Crystal & Symmetry & System & expt. & Method & Remark & E$_{form}$ [eV per atom] \\
\hline
TiW2CrN4 & P3m1 & P3m1 order with 4% unlike pairs & - & r2SCAN & - & -0.68 \\
MoSnNb$_{2}$Se$_{8}$ & Pmm2 & - & - & r2SCAN+D3(BJ) & - & -0.62 \\
Co$_{4}$Fe$_{4}$SiGe$_{3}$ & Cm & - & - & PET-OMat-S (machine-learned potential) & - & -0.19 \\
In$_{3}$Cu$_{8}$Ag & R3m & - & - & PBEsol & - & -0.01 \\
Zn$_{5}$CoZr & P4/mmm & - & - & PBEsol & - & -0.14 \\
BaHgIn & P63/mmc & - & - & SCAN & doubtful: it includes the strain energy of another functional's geometry & -0.66 \\
Ga$_{7}$PAs$_{4}$Sb$_{2}$ & R3m & - & - & LDA & - & -0.25 \\
Ti3HfC3 & Cmcm & - & - & revTPSS & doubtful: it includes the strain energy of another functional's geometry & -0.89 \\
MoSrF$_{6}$ & R$\bar{3}$ & - & - & vdW-DF-C09 & doubtful: it includes the strain energy of another functional's geometry & -3.08 \\
ScY$_{4}$P$_{5}$ & I4/m & - & - & HSE06 & doubtful: it includes the strain energy of another functional's geometry & -1.80 \\
ordered Ti$_{0.25}$Zr$_{0.75}$Co & Pmmm & - & - & r2SCAN & - & -0.18 \\
Fe$_{2}$Te & C2/m & - & - & PBEsol & - & 0.06 \\
Ni$_{2}$Sn$_{3}$ & P$\bar{3}$m1 & - & - & HSE06 & doubtful: it includes the strain energy of another functional's geometry & -0.09 \\
rhombohedral As$_2$CuFeO$_6$ & R3 & - & - & PBEsol & - & -1.02 \\
In$_{4}$PBi$_{2}$Sb & I$\bar{4}$ & - & - & r2SCAN & - & -0.17 \\
ZnMnIn$_{2}$F$_{6}$ & Fm$\bar{3}$m & - & - & PBEsol & - & -2.00 \\
Ga$_{2}$MgTe$_{4}$ & P$\bar{4}$2m & - & - & PBEsol & - & -0.41 \\
Cu$_{2}$Fe$_{3}$Pt$_{3}$ & Cmmm & - & - & PBEsol & - & -0.09 \\
MgCd3S2Se2 & R3m & - & - & PBEsol+D3(BJ) & - & -0.76 \\
cadmium indate & R3m & - & - & LDA & doubtful: it includes the strain energy of another functional's geometry & -1.74 \\
Cr$_{3}$CP & Cmcm & - & - & r2SCAN & doubtful: it includes the strain energy of another functional's geometry & -0.12 \\
Zr4As3O & Cmmm & - & - & SOGGA & - & -1.34 \\
Al$_{2}$Cu$_{2}$PtIrTi$_{2}$ & P$\bar{4}$m2 & - & - & HSE06 & doubtful: it includes the strain energy of another functional's geometry & -0.81 \\
TaTiSi & I4/mmm & - & - & r2SCAN & - & -0.56 \\
Fe$_{3}$U$_{2}$Si & P6$_{3}$/mmc & - & - & PBEsol & - & -0.43 \\
AlMg$_{2}$ & Pnma & - & - & revTPSS & - & 0.05 \\
HfSnSSe3 & - & sheet & - & PET-OMat-S (machine-learned potential) & - & -0.85 \\
Y3ScBi4O12 & Pm & - & - & MACE-MPA-0 (machine-learned potential) & - & -2.41 \\
FeAl & Pnma & - & FeAl (Pm-3m): formation enthalpy = -50 kJ/mol (thermochemical measurement) & RPA@PBEsol & doubtful: it includes the strain energy of another functional's geometry & -0.21 \\
CO2-III & Cmce & - & - & GAM & doubtful: it includes the strain energy of another functional's geometry & -1.31 \\
SnCoLa & P4/nmm & - & - & r2SCAN & doubtful & -0.52 \\
BiAs$_{5}$Se$_{6}$Te$_{3}$ & P3m1 & - & - & MACE-MPA-0+D3(BJ) (machine-learned potential) & - & -0.11 \\